Within DFT (PBEsol), TiSiC$_{2}$ in P3m1 is found to have a ΔH$_{f}$ of -0.09 eV per atom.
Within HSE06 hybrid DFT, GeSi$_{8}$C in Cm is found to have a ΔH$_{f}$ of 0.13 eV per atom.
Within WC, Ba$_{2}$Sr$_{4}$N$_{3}$H$_{3}$ in C2/m (remark: doubtful: it includes the strain energy of another functional's geometry) is found to have a ΔH$_{f}$ of -0.66 eV per atom.
Within HSE06 hybrid DFT, the gadolinium platinum germanide GdPt$_{2}$Ge$_{2}$ in P4/nmm (remark: doubtful: it includes the strain energy of another functional's geometry) is found to have a ΔH$_{f}$ of -1.01 eV per atom.
Within MACE-MPA-0 (machine-learned potential), the Mn-Pt-Ni compound Mn$_{3}$PtNi$_{4}$ in Cmmm is found to have a ΔH$_{f}$ of -0.12 eV per atom.
ZrIr4Sn6 in I-42m was studied in r2SCAN meta-GGA, where its ΔH$_{f}$ equals -0.32 eV per atom.
Within r2SCAN meta-GGA, Mg$_{3}$Y$_{2}$LuIr$_{2}$Au in Amm2 is found to have a ΔH$_{f}$ of -0.75 eV per atom.
Within optB88-vdW, A15 Zr$_{3}$Au in Pm$\bar{3}$n (remark: doubtful: it includes the strain energy of another functional's geometry) is found to have a ΔH$_{f}$ of -0.37 eV per atom.
the Rh-Ni-Cu compound RhNi$_{4}$Cu$_{15}$ in P4/mmm was studied in r2SCAN+rVV10 (remark: doubtful: it includes the strain energy of another functional's geometry), where its ΔH$_{f}$ equals 0.04 eV per atom.
the palladium platinum boride Pd$_{2}$PtB$_{2}$ in C2 was studied in r2SCAN+rVV10 (remark: doubtful: it includes the strain energy of another functional's geometry), where its ΔH$_{f}$ equals -0.20 eV per atom.
the yttrium copper silicide Y$_{3}$Cu$_{4}$Si$_{2}$ in C2/m was studied in HSE06 hybrid DFT (remark: doubtful: it includes the strain energy of another functional's geometry), where its ΔH$_{f}$ equals -0.56 eV per atom.
Within r2SCAN meta-GGA, the lithium aluminum gallium telluride Li$_{2}$AlGaTe$_{4}$ in Pc is found to have a ΔH$_{f}$ of -0.81 eV per atom.
Within BEEF-vdW, the Ir-Al compound IrAl$_{2}$ in Cmcm (remark: doubtful: it includes the strain energy of another functional's geometry) is found to have a ΔH$_{f}$ of -0.78 eV per atom.
Within HSE06+D3(BJ), Pt$_{2}$Te$_{2}$Se$_{5}$S$_{3}$ in P1 is found to have a ΔH$_{f}$ of -0.15 eV per atom.
Within r2SCAN+SOC, CaSc2Pd2 in P4/mbm (remark: doubtful: it includes the strain energy of another functional's geometry) is found to have a ΔH$_{f}$ of -0.65 eV per atom.
Sc$_{2}$RhGeSi in C2/m was studied in MACE-MPA-0 (machine-learned potential), where its ΔH$_{f}$ equals -1.00 eV per atom.
K2NaI3 in Immm was studied in PET-OMat-S (machine-learned potential), where its ΔH$_{f}$ equals -1.51 eV per atom.
Within HSE06 hybrid DFT, the Rh-Co compound RhCo in P4/mmm (remark: doubtful: it includes the strain energy of another functional's geometry) is found to have a ΔH$_{f}$ of -0.22 eV per atom.
Measurements on Ag3Sb (Pmm2) find a formation enthalpy of 1.13 kJ/mol (powder, EMF of galvanic cells against temperature). Within HSE06 hybrid DFT, the silver antimonide Ag$_{3}$Sb in P6$_{3}$/mmc (remark: doubtful: it includes the strain energy of another functional's geometry) is found to have a ΔH$_{f}$ of -0.01 eV per atom.
RhAsS in P2$_{1}$3 was studied in DFT-LDA, where its ΔH$_{f}$ equals -0.77 eV per atom.
Within SevenNet-0 (machine-learned potential), the Pd-Ni-Sn compound PdNiSn$_{2}$ in P$\bar{3}$m1 is found to have a ΔH$_{f}$ of -0.40 eV per atom.
SrAuZn3 in I4mm was studied in DFT (PBEsol), where its ΔH$_{f}$ equals -0.36 eV per atom.
Within PET-OMat-S (machine-learned potential), MgHgZn6S4Se4 in Fmm2 is found to have a ΔH$_{f}$ of -0.74 eV per atom.
In the lab, AuSn4 (phase not stated) shows a formation enthalpy of -9.25 kcal/mol (298.15 K). Within optB88-vdW, eta-AuSn$_{4}$ in Ccce (remark: doubtful: it includes the strain energy of another functional's geometry) is found to have a ΔH$_{f}$ of 0.02 eV per atom.